Calculated properties

Calculations on ordered CdS0.25Se0.25Te0.5 (No. 160) with GGA-PBE yield a length of lattice vector a of 4.486 Å, a unit-cell parameter c of 43.99 Å, a ρ of 5.301 g/cc, an average nearest-neighbor distance of 2.702 Å, a minimum first-shell coordination distance d_min of Te of 2.812 Å and a maximum first-shell bond length around tellurium of 2.860 Å.
With GGA-PBEsol, we obtain for Co (No. 139) a magnetic moment per atom of 1.7 Bohr magnetons per atom. In experiments on Co (phase not stated), the saturation moment per atom is 1.72 μB (at absolute zero).
With PBE+D3(BJ), we obtain for γ-InSe (No. 160) ([11-20] axis strained uniaxially by -0.8%) a harmonic average of the effective mass of holes over crystal directions of 0.116 m_0, an energy relative to the unstrained structure of 0.318 meV per atom and a uniaxial tensile stress (negative in compression) of -0.433 GPa. Experimentally, unstrained InSe (3-layer polytype, R3m) has a hole mass of 0.73 m_e (in the basal plane, photoluminescence of acceptor levels).
With GGA-PBEsol, we obtain for Sc3BBi (Pm-3m) a volume per atom of 20 Å³/atom.